FeNi3AgAl3 [P4mm]
functional: PET-OMat-S (machine-learned potential)
G$_{Hill}$: 62.27 GPa
VRH Young's modulus: 164.0 GPa
stiffness matrix element C11: 195.0 GPa
stiffness matrix element C12: 130.7 GPa
stiffness matrix element C13: 129.0 GPa
stiffness matrix element C33: 175.8 GPa

Ta3Cr3N4 [P4mm]
functional: PET-OMat-S (machine-learned potential)
G$_{Hill}$: 138.7 GPa
VRH Young's modulus: 357.6 GPa
stiffness matrix element C11: 509.2 GPa
stiffness matrix element C12: 249.3 GPa
stiffness matrix element C13: 146.6 GPa
stiffness matrix element C33: 464.3 GPa

BiSbTe$_{3}$ [R3m]
functional: PET-MAD-S 1.6+D3(BJ) (machine-learned potential)
G$_{Hill}$: 16.02 GPa
VRH Young's modulus: 40.47 GPa
stiffness matrix element C11: 56.76 GPa
stiffness matrix element C12: 17.11 GPa
stiffness matrix element C13: 19.09 GPa
stiffness matrix element C33: 36.61 GPa

B1 cadmium sulfide
functional: GGA-PBE
G$_{Hill}$: 34.83 GPa
VRH Young's modulus: 90.09 GPa
stiffness matrix element C11: 122.3 GPa
stiffness matrix element C12: 47.78 GPa
stiffness matrix element C44: 33.30 GPa
observed: CdS (hexagonal, P63mc): shear modulus = 15 GPa (polycrystal, 293 K), Young's modulus = 42 GPa (polycrystal, 293 K)

ordered In$_{0.5}$Sc$_{0.5}$N [C2/m]
functional: PET-OMAD-S (machine-learned potential)
G$_{Hill}$: 108.0 GPa
VRH Young's modulus: 270.2 GPa

ordered Sb$_{2}$Se$_{0.5}$Te$_{2.5}$ [P1]
functional: PET-OMat-S+D3(BJ) (machine-learned potential)
G$_{Hill}$: 18.16 GPa
VRH Young's modulus: 46.04 GPa
isotropic Poisson ratio (VRH): 0.268
polycrystalline longitudinal sound velocity: 2.971 km/s
v$_{t}$ (polycrystal): 1.674 km/s
Debye temperature from elastic constants: 176.8 K

Ga3As2P [P3m1]
functional: GGA-PBEsol
G$_{Hill}$: 46.32 GPa
VRH Young's modulus: 114.9 GPa
stiffness matrix element C11: 143.0 GPa
stiffness matrix element C12: 42.66 GPa
stiffness matrix element C13: 34.82 GPa

Hg4Se3Te [P3m1]
functional: DFT-LDA
G$_{Hill}$: 13.90 GPa
VRH Young's modulus: 38.36 GPa
stiffness matrix element C11: 72.35 GPa
stiffness matrix element C12: 47.31 GPa
stiffness matrix element C13: 38.28 GPa
stiffness matrix element C33: 85.98 GPa

Pb6PAs3 [R-3m]
functional: GGA-PBEsol
G$_{Hill}$: 10.56 GPa
VRH Young's modulus: 29.35 GPa
stiffness matrix element C11: 56.08 GPa
stiffness matrix element C12: 35.83 GPa
stiffness matrix element C13: 38.21 GPa
stiffness matrix element C33: 63.71 GPa

Ga$_{3}$BiN$_{4}$ [Pm]
functional: PET-MAD-S 1.6 (machine-learned potential)
G$_{Hill}$: 32.12 GPa
VRH Young's modulus: 89.72 GPa
isotropic Poisson ratio (VRH): 0.397
polycrystalline longitudinal sound velocity: 5.029 km/s
v$_{t}$ (polycrystal): 2.082 km/s
Debye temperature from elastic constants: 296.1 K

Sn$_{3}$HfTe$_{8}$ [R$\bar{3}$m]
functional: MACE-MPA-0 (machine-learned potential)
G$_{Hill}$: 10.65 GPa
VRH Young's modulus: 27.47 GPa
stiffness matrix element C11: 36.02 GPa
stiffness matrix element C12: 15.79 GPa
stiffness matrix element C13: 13.45 GPa
stiffness matrix element C33: 38.37 GPa

ordered W$_{0.5}$Mo$_{0.5}$O$_{3}$ [P4/mmm]
functional: CHGNet 0.3.0 (machine-learned potential)
G$_{Hill}$: 93.65 GPa
VRH Young's modulus: 242.8 GPa
stiffness matrix element C11: 322.2 GPa
stiffness matrix element C12: 226.7 GPa
stiffness matrix element C13: 49.41 GPa
stiffness matrix element C33: 493.4 GPa

ordered InP$_{0.6}$As$_{0.4}$ [R3m]
functional: GFN1-xTB (tight binding)
G$_{Hill}$: 19.95 GPa
VRH Young's modulus: 53.99 GPa
stiffness matrix element C11: 92.40 GPa
stiffness matrix element C12: 48.77 GPa
stiffness matrix element C13: 42.94 GPa
stiffness matrix element C33: 97.30 GPa

alpha-cristobalite SiO2 [P41212]
functional: BKS (force field)
G$_{Hill}$: 39.74 GPa
VRH Young's modulus: 74.77 GPa
stiffness matrix element C11: 67.33 GPa
stiffness matrix element C12: 10.67 GPa
stiffness matrix element C13: 1.66 GPa
stiffness matrix element C33: 44.36 GPa
observed: shear modulus = 39.1 GPa (α-cristobalite, 298 K, isotropic average), Young's modulus = 65.2 GPa (single crystal, Brillouin scattering), C11 = 59.4 GPa (single crystal, Brillouin scattering), C12 = 3.8 GPa (single crystal, Brillouin scattering), C13 = -4.4 GPa (Brillouin scattering), C33 = 42.4 GPa (Brillouin scattering)

LiC [I4$_{1}$/acd]
functional: GGA-PBEsol
G$_{Hill}$: 26.73 GPa
VRH Young's modulus: 66.49 GPa
stiffness matrix element C11: 76.20 GPa
stiffness matrix element C12: 48.02 GPa
stiffness matrix element C13: 16.27 GPa

Sn$_{4}$Cu$_{3}$Au [C2/m]
functional: MACE-MPA-0 (machine-learned potential)
G$_{Hill}$: 21.55 GPa
VRH Young's modulus: 58.72 GPa